Simulation summary

SevenNet-0 (machine-learned potential) predicts that zinc-blende gallium arsenide (+3% uniaxial strain along [110], other dimensions held) (remark: without LO-TO splitting) has a highest zone-center phonon of 212 cm⁻¹. Experimentally, unstrained GaAs (F-43m) has a highest zone-centre phonon of 269.1 cm⁻¹ (polycrystal, 295 K, micro-Raman).

rigid-ion Morse (force field) predicts that hexagonal CuScO2 (copper scandium oxide) (P-6m2, hexagonal) has a volume of 11.1 Å³ per atom. Experimentally, CuScO2 (P63/mmc) has a volume of 12.79 Å³/atom (250 K, diffraction).

DFT-PBEsol gives zeta phase FeZn13 (+1.5% biaxial strain in the (001) plane, other dimensions held) a density of states within about 0.4 eV of the Fermi level of 0.306 states/eV per atom and a mean in-plane stress, positive in tension of 3.302 GPa.

MACE-MPA-0+D3(BJ) (machine-learned potential) gives rhombohedral CsCdP3O6 (R3, rhombohedral) (remark: without LO-TO splitting) a highest zone-center phonon of 1024 cm⁻¹.

DFT-PBE predicts that Ba3WS6 (Fm-3m) (at 3 GPa) (remark: doubtful: the gap is so narrow that the bands may be crossed or inverted) has a theoretical band gap of 0.02 eV.

PBE+D3(BJ) gives monoclinic Sn3S5Se (Cm, monoclinic) (+1.5% shear strain between [100] and [010]) an energy relative to the unstrained cell of 0.315 meV/atom and a shear stress of 0.299 GPa.

PBE+D3(BJ) predicts that cubic TiS2 (Fd-3m) has a bulk modulus of 56 GPa. Measurements on TiS2 (P-3m1) find a bulk modulus of 45.9 GPa.

PET-OMat-S (machine-learned potential) predicts that a two-dimensional (2D) nanosheet of CrPS4 (chromium thiophosphate) has a formation energy of -0.46 eV per atom.

rev-vdW-DF2 gives WNbP2Br2 (P-6m2) (+0.8% biaxial strain in the (0001) plane) a strain normal to the (0001) plane of -0.535 %.

PBE+U+D3(BJ)-ATM predicts that rhombohedral BaSc2SnO6 (R32, rhombohedral) (remark: without LO-TO splitting) has a highest zone-center phonon of 722 cm⁻¹.

DFT-PBE predicts that rhombohedral Cu4SnAs10 (R3m, rhombohedral) has a theoretical band gap of 0.00 eV.

DFT-PBEsol gives InGaPAs (P3m1) (+2.25% uniaxial strain along [0001], other dimensions held) (remark: doubtful: the gap is so narrow that the bands may be crossed or inverted) a theoretical band gap of 0.10 eV.

PBE+D3(BJ) predicts that tetragonal SrO2 (strontium peroxide) (I4/mmm, tetragonal) has a volume of 14.0 Å³ per atom. In experiments on it, the volume is 13.76 Å³/atom (diffraction).

DFT-PBE predicts that monoclinic ordered CoGe0.5Si0.5 (P2_1, monoclinic) has a shortest distance from Co to its first shell of neighbours of 2.326 Å and a longest distance from Co to its first shell of neighbours of 2.832 Å.

DFT (LDA) predicts that trigonal ScGa5N6 (P3m1, trigonal) has an electron effective mass of 0.22 electron masses.

DFT-PBE gives tetragonal Li6SiWTe8 (P-42m, tetragonal) (-0.8% biaxial strain in the (001) plane) an energy relative to the unstrained cell of 0.261 meV/atom and a mean in-plane stress, positive in tension of -0.144 GPa.